Simulation summary

We ran GFN1-xTB (tight binding) on Ga<sub>3</sub>PAs<sub>2</sub> (space group P3m1, no. 156) and found that its atomic volume is 23.5 Å³ per atom.
When GaAlO<sub>3</sub> (space group Cm, no. 8) (-2% (001) biaxial strain) is calculated with PBEsol, the maximum distance from O to its first-shell neighbors is 2.050 Å and the strain perpendicular to the (001) plane is 1.318 %.
We ran PBE+D3 on BaFCl (space group F-43m, no. 216) and found that its atomic volume is 27.5 Å³ per atom. Experimentally, BaFCl (P4/nmm) has a volume of 23.56 Å³/atom (diffraction).
When a two-dimensional structure of Cu<sub>2</sub>WS<sub>4</sub> (uniaxial strain ε<sub>yy</sub> = +1%, y in-plane and ⊥ shortest lattice vector) is calculated with PW91+U, the electron affinity χ is 4.24 eV.
When TiSn<sub>3</sub>S<sub>3</sub>Se<sub>5</sub> (space group P3m1, no. 156) (-0.5% (0001) biaxial strain) is calculated with PBE+D3(BJ), the strain perpendicular to the (0001) plane is 0.405 %.
We ran PBEsol on In<sub>6</sub>Se<sub>7</sub> (space group P2<sub>1</sub>/m, no. 11) (uniaxial [100] strain of +1%) and found that its energy difference ΔE with respect to the unstrained lattice is 0.409 meV per atom and its uniaxial tensile stress (negative in compression) is 0.523 GPa.
When RbNaS (space group P4/nmm) is calculated with PBEsol+D3(BJ), the calculated band gap E<sub>g</sub> is 2.58 eV.
When In<sub>3</sub>Al<sub>2</sub>BN<sub>6</sub> (space group P31m, no. 157) (+1% uniaxial deformation along [0001], cell otherwise fixed) is calculated with PBE, the softest optical mode frequency at q = 0 (negative if unstable) is 134.7 cm⁻¹.
We ran LDA on HfSnSi<sub>2</sub>O<sub>8</sub> (space group I-4m2, no. 119) (remark: doubtful: it includes the strain energy of another functional's geometry) and found that its formation enthalpy is -2.96 eV atom⁻¹.
When Mo<sub>2</sub>BC (space group I-4m2, no. 119) (-1% (001) biaxial strain) is calculated with PBEsol, the lattice parameter a is 3.069 Å, the c-axis lattice parameter is 16.64 Å, the ρ is 9.103 g/cm^3, the average nearest-neighbor distance ⟨d<sub>NN</sub>⟩ is 2.058 Å, the smallest first-neighbour distance of molybdenum is 2.265 Å and the maximum distance from Mo to its first-shell neighbors is 2.466 Å. Experimentally, unstrained Mo2BC (Cmcm) has a density of 8.74 g/cm³ (from unit cell).
We ran MACE-MPA-0 (machine-learned potential) on Ba<sub>2</sub>AlSbO<sub>6</sub> (space group P4/mmm, no. 123) and found that its atomic volume is 13.4 Å³ per atom.
When CoCuSn<sub>8</sub> (space group C222, no. 21) is calculated with PBE, the softest optical mode frequency at q = 0 (negative if unstable) is 39.79 cm⁻¹.
When Cs2GeF6 (space group Fm-3m) is calculated with PBE+D3, the atomic volume is 20.5 Å³ per atom. When it is measured, the volume is 20.18 Å³/atom (diffraction).
When PbF<sub>2</sub> (space group P4<sub>2</sub>/mnm, no. 136) is calculated with PBEsol, the atomic volume is 20.3 Å³ per atom. In the lab, PbF2 (Fm-3m) shows a volume of 18.02 Å³/atom (diffraction).
When M'-type YTaO<sub>4</sub> (biaxially strained by +2% in the (010) plane, cell otherwise fixed) is calculated with HSE06@PBE, the calculated band gap E<sub>g</sub> is 5.96 eV. When YTaO4 (P2/c) is measured, the optical gap is 5.1 eV (at an unstated temperature, from absorption and luminescence, on a powder).
We ran r2SCAN on α-Cr<sub>2</sub>O<sub>3</sub> and found that its lattice parameter a is 4.955 Å, its c-axis lattice parameter is 13.66 Å, its ρ is 5.213 g/cm^3, its average nearest-neighbor distance ⟨d<sub>NN</sub>⟩ is 1.966 Å, its smallest first-neighbour distance of oxygen is 1.966 Å and its maximum distance from O to its first-shell neighbors is 2.018 Å. In experiments on it, a = 4.95, c = 13.66 Å (corundum (Al2O3 type)) and the density is 5.21 g/cm³ (corundum).
When Sr3CoIrO6 (space group R-3c) (+3% biaxial strain in the (0001) plane) is calculated with PBEsol, the average DOS within approximately ±0.4 eV of the Fermi level is 0.462 states/eV per atom, the spin polarisation of the electronic states near the Fermi level is -57.20 %, the maximum local spin moment is 2.603 Bohr magnetons, the energy difference ΔE with respect to the unstrained lattice is 16.84 meV per atom and the mean in-plane stress (negative in compression) is 6.720 GPa. Experiment gives unstrained Sr3CoIrO6 (R-3c) an ordered moment of 3.6 μB (for Co, 4 K, neutron powder diffraction).
We ran PBEsol on Y<sub>3</sub>InP<sub>4</sub> (space group Pm-3m, no. 221) and found that its formation enthalpy is -1.19 eV atom⁻¹.
We ran PBEsol on hexagonal TaSi<sub>2</sub> and found that its average DOS within approximately ±0.2 eV of the Fermi level is 0.366 states/eV per atom.
When IrPtNiAl3 (space group P4mm) is calculated with PBEsol, the atomic volume is 13.2 Å³ per atom.
When Pb2TeSeO6 (space group Pm) (-3% uniaxial strain along [010], other dimensions held) is calculated with SevenNet-l3i5 (machine-learned potential), the energy difference ΔE with respect to the unstrained lattice is 2.835 meV per atom and the uniaxial tensile stress (negative in compression) is -1.806 GPa.
When SnGe<sub>2</sub>Si<sub>3</sub>N<sub>8</sub> (space group Pm, no. 6) is calculated with PBE, the compression modulus is 160 GPa.
When Hf<sub>6</sub>Ni<sub>7</sub>Ga<sub>8</sub>Al<sub>8</sub> (space group Fm-3m, no. 225) is calculated with PBE, the atomic volume is 15.1 Å³ per atom.
When matlockite-type BaFBr (space group P4/nmm) is calculated with PBE0, the calculated band gap E<sub>g</sub> is 6.76 eV. In the lab, it shows a band gap of 8.3 eV (excitation spectrum threshold).
When Pt<sub>3</sub>In<sub>5</sub>Al (space group P3m1, no. 156) is calculated with WC, the average DOS within approximately ±0.2 eV of the Fermi level is 0.376 states/eV per atom.
We ran r2SCAN on a two-dimensional structure of ZrPtS<sub>2</sub>Se<sub>2</sub> (+1.5% uniaxial strain along the shortest lattice vector) and found that its effective mass of electrons is 0.40 m₀.
We ran PBEsol on PtFeNi6 (space group Fm-3m) and found that its ρ is 11.19 g/cm^3, its average nearest-neighbor distance ⟨d<sub>NN</sub>⟩ is 2.511 Å, its lattice parameter a is 7.101 Å and its mean Pt-site bond distance (CN = 12) is 2.511 Å.
When PbCdS<sub>2</sub> (space group P3m1, no. 156) is calculated with HSE06@PBE, the calculated band gap E<sub>g</sub> is 1.66 eV.
When ordered ZnSe<sub>0.5</sub>Te<sub>0.5</sub> (space group P-4m2, no. 115) is calculated with PBE, the calculated band gap E<sub>g</sub> is 0.90 eV. Experiment gives ZnSe0.5Te0.5 (alloy, F-43m) a band gap of 2.3 eV.
When ordered InSb<sub>0.25</sub>As<sub>0.75</sub> (space group P-43m, no. 215) is calculated with PBE+D3, the atomic volume is 30.9 Å³ per atom.
We ran PBE on AlIn3Sb2As2 (space group Pm) and found that its calculated band gap E<sub>g</sub> is 0.00 eV.
We ran MACE-MPA-0+D3(BJ) (machine-learned potential) on Zn3Pb5O8 (space group P4mm) and found that its atomic volume is 18.2 Å³ per atom.